[HSEsol] rutile GeO2 [P4_2/mnm]: computed smallest direct gap = 3.210 eV; vs lab value: optical gap = 5.35 eV (rutile, direct-allowed transition)
[PBE+U] KYMnO4 [Pbcm]: magnetic moment = 0.43 μB per atom
[DFT (PBE)] tetragonal LaScNb2O8 [I-4]: hole mass (harmonic mean over directions) = 1.730 m_e
[DFT-LDA] tetragonal Hg3ZnTe4 [P-4m2], +2.4% biaxial strain in the (001) plane (remark: without LO-TO splitting): highest zone-center phonon = 166 cm⁻¹
[DFT (PBE)] cubic PdFe [Pm-3m] (remark: not the ground state; doubtful): density of states within about 0.2 eV of the Fermi level = 1.415 states/eV per atom, resistivity times mean free path, ρλ (mean over directions) = 6.531 10⁻¹⁶ Ω m²
[DFT (PBEsol)] trigonal PbIrPAs [P3m1]: formation energy = 0.05 eV per atom
[r2SCAN+D3(BJ)] monoclinic W2Ta2Se7Te [Pm]: computed band gap = 0.00 eV
[MACE-MPA-0 (machine-learned potential)] cubic HgTiPt2 [Fm-3m]: formation energy = -0.41 eV per atom
[DFT (PBEsol)] FeCoPtNi [Pmmm], +1.6% biaxial strain in the (010) plane: magnetic moment = 1.39 μB per atom; vs lab value: unstrained Fe0.25Co0.25Ni0.25Pt0.25 (alloy, Fm-3m): saturation moment per atom = 1.456 μB (50 K, isothermal magnetization curve)
[DFT (PBE)] Na4ZrCO6 [C2], +3% biaxial strain in the (010) plane: longest distance from Na to its first shell of neighbours = 2.480 Å, strain normal to the (010) plane = -3.709 %
[PET-OMat-S+D3(BJ) (machine-learned potential)] monoclinic B2Al3As4Sb [Cm]: formation energy = 0.07 eV per atom
[SevenNet-0 (machine-learned potential)] tetragonal Sr2ZrNbO6 [P4/mmm] (remark: without LO-TO splitting): highest zone-center phonon = 670 cm⁻¹
[r2SCAN+rVV10] monoclinic PbSbS2Br [C2/m], +2% uniaxial strain along [100]: computed smallest direct gap = 1.651 eV
[DFT (PBEsol)] Sn4S5Se3 [Cm], +0.8% uniaxial strain along [100]: computed band gap = 0.44 eV; vs lab value: unstrained SnS1.25Se0.75 (alloy, P-3m1): optical gap = 1.71 eV (300 K, piezoreflectance)
[PET-OMat-S (machine-learned potential)] monoclinic HgZnGaP2 [P2/m]: volume = 19.5 Å³ per atom
[PET-MAD-S 1.6 (machine-learned potential)] ZnTe [F-43m]: bulk modulus = 47 GPa; vs lab value: bulk modulus = 51 GPa (zincblende)
[DFT (PBE)] orthorhombic TaNbP2 [Imm2]: volume = 15.9 Å³ per atom
[CHGNet 0.3.0 (machine-learned potential)] tetragonal ThPt2Si2 [P4/nmm], -3% biaxial strain in the (001) plane, other dimensions held: energy relative to the unstrained cell = 36.72 meV/atom, mean in-plane stress, positive in tension = -11.35 GPa
[DFT (PBEsol)] orthorhombic LaTaN2O [Fmmm]: density = 9.352 g/cm³, mean distance to the nearest neighbour = 2.137 Å, lattice constant a = 7.856 Å, lattice constant b = 7.974 Å, lattice constant c = 8.251 Å, mean distance from the La site to its 4 nearest neighbours = 2.532 Å
[r2SCAN meta-GGA] L12 TiCo3, -1% biaxial strain in the (110) plane (remark: doubtful): computed band gap = 0.00 eV
[DFT (PBEsol)] cubic RbAlO2 [Fd-3m], on the lattice of KAlO2 (remark: doubtful): hole mass (harmonic mean over directions) = 1.701 m_e
[DFT (PBEsol)] KCd4P3 [R-3m], +1.5% biaxial strain in the (0001) plane: volume = 24.1 Å³ per atom; vs lab value: unstrained KCd4P3 (R-3m): volume = 24.20 Å³/atom (200 K, diffraction)
[DFT (PBE)] CrBr3, sheet: electron affinity = 4.80 eV
[DFT-LDA] w-BN [P63mc], +1% biaxial strain in the (0001) plane: static dielectric constant = 6.8; vs lab value: unstrained BN (phase not stated): static permittivity = 4.1 (298 K)
[r2SCAN meta-GGA] rhombohedral Zr2Nb3C2N3 [R3m], -1% biaxial strain in the (11-20) plane: volume = 11.4 Å³ per atom
[PBE+D3(BJ)] trigonal In4PSb3 [P3m1] (remark: without LO-TO splitting): highest zone-center phonon = 291 cm⁻¹
[PBE0@PBE] rhombohedral LiF2H [R-3m], +2% biaxial strain in the (0001) plane, other dimensions held: computed band gap = 10.90 eV
[PET-MAD-S 1.6 (machine-learned potential)] tetragonal YSc2AlN4 [I4/mmm], -3.6% uniaxial strain along [001], other dimensions held: energy relative to the unstrained cell = 24.20 meV/atom, uniaxial stress, positive in tension = -19.86 GPa
[DFT (PBE)] orthorhombic In2GaAlAs4 [Pmm2], +1.5% biaxial strain in the (100) plane, other dimensions held: energy relative to the unstrained cell = 4.316 meV/atom, mean in-plane stress, positive in tension = 1.787 GPa
[DFT (PBE)] orthorhombic GeSiO4 [Cmmm], +4.5% shear strain between [001] and [010]: static dielectric constant = 13.7
[DFT (PBEsol)] orthorhombic HfZr2Nb2N5 [Immm], +3% biaxial strain in the (001) plane: density of states within about 0.2 eV of the Fermi level = 0.416 states/eV per atom, energy relative to the unstrained cell = 29.16 meV/atom, mean in-plane stress, positive in tension = 13.84 GPa
[rev-vdW-DF2] rhombohedral SnZnSe2 [R3m]: formation energy = -0.44 eV per atom